| crystal | symmetry | case | experimental value | functional | remark | volume per atom [Å³/atom] |
|---|---|---|---|---|---|---|
| zinc-blende AlP | F-43m | - | - | PBE | - | 21 |
| ZrO2 | P42/nmc | +1% uniaxial strain along [110] | unstrained ZrO2 (P42/nmc): volume 11.13 Å³/atom (diffraction) | rigid-ion Morse (force field) | doubtful | 11 |
| cubic InP | F-43m, cubic | +2% uniaxial strain along [111] | unstrained InP (F-43m): volume 25.41 Å³/atom (diffraction) | PBEsol | - | 26 |
| ordered SrMo$_{0.5}$W$_{0.5}$O$_{4}$ | I-4, tetragonal | - | - | PBE | - | 15 |
| LaCo$_{2}$B$_{2}$ | I4/mmm, tetragonal | - | - | PBEsol | - | 13 |
| zinc-blende ZnSe | F-43m | -1% biaxial strain in the (111) plane | unstrained ZnSe (F-43m): volume 22.55 Å³/atom (diffraction) | LAK | - | 23 |
| CdSe | P6$_{3}$/mmc, hexagonal | - | CdSe (P63mc): volume 28.05 Å³/atom (diffraction) | PBEsol | - | 23 |
| RuAl$_{2}$ | P4/mmm, tetragonal | - | - | PBEsol | - | 17 |
| Na3AgBr4 | Pm-3m | - | - | PBEsol | - | 25 |
| YPtSb | F-43m | at 0.5 GPa | YPtSb (F-43m) at ambient pressure: volume 23.05 Å³/atom (diffraction) | PET-OMAD-S (machine-learned potential) | - | 23 |
| TaAl$_{3}$ | P4/mmm, tetragonal | - | TaAl3 (I4/mmm): volume 15.75 Å³/atom (293 K, diffraction) | LDA | - | 16 |
| γ-CuBr | F-43m | - | volume 23.09 Å³/atom (diffraction) | GFN1-xTB (tight binding) | - | 24 |